When WMoTe4 in P-6m2 (+2.4% shear strain between [1-100] and [0001]) is calculated with GLLB-SC, the calculated bandgap energy is 1.10 eV. We ran GLLB-SC on Ti4PdPt3Sn4 in P-43m and found that its me* is 1.04 m_0. We ran GGA-PBEsol on Mg2CdCaSe4 in Cm (+3% biaxial (001) strain at constant perpendicular cell length) and found that its calculated bandgap energy is 1.71 eV. We ran GGA-PBE on a nanosheet of Pb2SSe (remark: doubtful) and found that its me* is 0.15 m_0. When NaCl-type GaP is calculated with GFN1-xTB (tight binding), the energy relative to zinc blende is 353.1 meV/atom. When Sn2ZrTiO6 in P4/mmm is calculated with SevenNet-l3i5 (machine-learned potential), the average volume per atom is 13.6 Å3/atom. We ran GGA-PBEsol on RbKAs2F12 in P-1 and found that its harmonic mean of the directional hole effective masses is 5.352 m_0, its Hill-averaged shear modulus GH is 6.30 GPa, its E_VRH is 16.05 GPa, its Poisson's ratio (Hill) is 0.274 and its polycrystalline longitudinal sound velocity is 2.426 km/s. We ran WC on SrZrO3 in Cmcm (remark: doubtful: it includes the strain energy of another functional's geometry) and found that its energy relative to the Pm-3m phase is -41.86 meV/atom. When Nb4AsP3 in C2 (+1.6% biaxial (001) strain at constant perpendicular cell length) is calculated with GGA-PBEsol (remark: doubtful), the near-Fermi-level density of states (DOS, window half-width ≈ 0.2 eV) is 0.126 states/eV per atom. Measurements on AlPO4 (phase not stated) find an optical gap of 8.1 eV. When cristobalite-type AlPO4 in I-4 is calculated with GGA-PBE, the calculated bandgap energy is 5.66 eV. When Fe2SiO4 in I-42m (in the unit cell of Cu2SiO4) is calculated with LDA, the magnetic moment per atom is 1.01 μ_B/atom. When NaLiSe2 in P3m1 (ordering with P3m1 symmetry, 25% of pairs unlike) is calculated with PBE+D3(BJ) (remark: doubtful: it includes the strain energy of another functional's geometry), the energy relative to the P3m1 ordering with 50% unlike pairs is 1.399 meV/atom. We ran r²SCAN on PdAu in P4/nmm and found that its average volume per atom is 16.3 Å3/atom. We ran Tersoff (force field) on ZnO in F-43m (-1.5% biaxial strain in the (110) plane) and found that its total energy per atom referenced to zero strain is 1.799 meV/atom and its mean biaxial stress (tension positive) is -1.110 GPa. We ran revTPSS on CuInF4 in R-3m and found that its magnetic moment per atom is 0.03 μ_B/atom. As measured, MnO2 (rutile, P42/mnm) has an ordered moment of 2.34 μB (for Mn, neutron scattering). When spinel MnO2 is calculated with WC (remark: not the ground state), the maximum local spin moment is 2.658 μ_B. When AlTaO4 in Cmc21 is calculated with GGA-PBE (remark: doubtful), the harmonic mean of the directional hole effective masses is 1.226 m_0. We ran GGA-PBE on Mo3Fe3B in Fd-3m and found that its ΔEf is -0.04 eV/atom. When Pb4Ga in I4/mmm is calculated with PET-MAD-S 1.6 (machine-learned potential), the K0 is 46 GPa. We ran vdW-DF-cx on MgAg6 in I4/mmm (+0.5% uniaxial strain along [100]) and found that its near-Fermi-level density of states (DOS, window half-width ≈ 0.2 eV) is 0.281 states/eV per atom, its total energy per atom referenced to zero strain is 0.046 meV/atom and its σ (uniaxial, tension positive) is 0.168 GPa. When Nb3C2 in P63/mmc is calculated with GGA-PBEsol, the near-Fermi-level density of states (DOS, window half-width ≈ 0.2 eV) is 0.680 states/eV per atom. When Ge9Si in R3m (uniaxial strain ∥ [11-20]: +1%) is calculated with GFN1-xTB (tight binding), the average volume per atom is 24.2 Å3/atom. We ran PET-OMAD-S (machine-learned potential) on AuCu3Ge4 in P2/m and found that its ΔEf is 0.04 eV/atom. When Li4YNbO6 in C2 is calculated with SevenNet-l3i5 (machine-learned potential) (remark: without LO-TO splitting), the highest Γ-point phonon frequency is 703 1/cm.